## Hf-Cu-Al compound HfCu5Al7 [Imm2]
DFT (r2SCAN) results
B0: 132 GPa

## Th2Pd2Au [P4/mbm]
DFT (r2SCAN) results
V/N: 23.0 Å³ per atom

## (01-12) NaAsF6 surface [R-3]
band alignment in G0W0 (on r2SCAN's bands) results
G0W0 ionization potential of the most stable surface: 13.47 eV
EA (G0W0): 1.91 eV

## ZrCuSiAs-type ZnLaAsO [P4/nmm]
hybrid DFT (HSE06) results
calculated band gap Eg: 1.32 eV
measured: band gap = 1.5 eV (tetragonal ZrCuSiAs-type, quoted from earlier work)

## CaCd2Te3 (calcium cadmium telluride) [Cc], (101) slab
r2SCAN+rVV10 results
surface energy γ: 0.38 J/m2

## Lu-Ag compound LuAg4 [I4/m]
DFT (r2SCAN) results
formation energy per atom: -0.20 eV atom⁻¹

## Li-Sc-Pt compound LiSc4Pt3 [I4/mmm]
DFT (r2SCAN) results
B0: 110 GPa

## LuNi4B (lutetium nickel boride) [P6/mmm]
r2SCAN+rVV10 results
density: 9.95 g cm⁻³
E_compound − E_competing phases: -20 meV/atom
cohesive energy (E_coh): 5.58 eV atom⁻¹
total DOS at the Fermi energy: 0.38 per eV per atom

## Ag-Zn-In compound Ag8Zn2In [C2/m]
DFT (r2SCAN) results
formation energy per atom: -0.03 eV atom⁻¹

## Sc-Sn-Bi compound Sc5Sn2Bi2 [Cmce]
r2SCAN+rVV10, with faces that a learned potential relaxed and DFT didn't results
5 nm particle formation energy from slabs optimized with a machine learning potential rather than DFT: -0.605 eV atom⁻¹

## Y-Zr-In compound YZrIn6 [P4/mmm]
DFT (r2SCAN) results
density: 7.70 g cm⁻³
E_compound − E_competing phases: 19 meV/atom
cohesive energy (E_coh): 3.44 eV atom⁻¹
total DOS at the Fermi energy: 0.35 per eV per atom

## Y2Sc2O (yttrium scandium oxide) [P4/mmm], (110) slab
r2SCAN+rVV10 results
surface energy γ: 1.32 J/m2

## Ga3SiCN3 [P3m1]
hybrid DFT (HSE06) results
calculated minimum direct band gap: 3.48 eV
calculated SOC-corrected band gap: 3.47 eV

## LiNi2Cu3 [R-3m]
r2SCAN+rVV10 results
V/N: 10.9 Å³ per atom

## Hg3Zn2TeS4 [Imm2]
hybrid DFT (HSE06) results
calculated minimum direct band gap: 0.33 eV
calculated SOC-corrected band gap: 0.32 eV

## Fe5Ni3 [Cmmm], (221) surface
DFT (r2SCAN) results
ΔE_O* (r2SCAN): -0.97 eV

## thortveitite-type In2Ge2O7 [C2/m]
G0W0 with spin-orbit coupling results
calculated band gap Eg: 4.54 eV
measured: band gap = 4.43 eV

## Ag-Ga-Al compound Ag8GaAl2 [P2_1/m]
DFT (r2SCAN) results
formation energy per atom: -0.02 eV atom⁻¹

## Zn7Ni8CrO16 (zinc nickel chromium oxide) [C2/m]
r2SCAN+U results
net spin moment: 0.00 μB/atom

## (110) HgMg7Ag16Ge8O32 surface [I-4]
DFT (r2SCAN) results
remark: may be polar
surface energy γ: 1.08 J/m2

## Ti2O3 [C2/c]
r2SCAN+U results
remark: the magnetic order is undecided
net spin moment: 0.00 μB/atom

## TbSbTe3 [R3m]
r2SCAN+rVV10 results
remark: 4f moments left out
net spin moment: 0.00 μB/atom

## Ag2BaGeS4 [I-42m]
the study of doping limits (r2SCAN, against HSE06's band edges) results
n-type doping limit below the CBM: 0.90 eV

## Ta4Mg3O12F2 [R-3m]
hybrid DFT (HSE06) results
calculated band gap Eg: 4.32 eV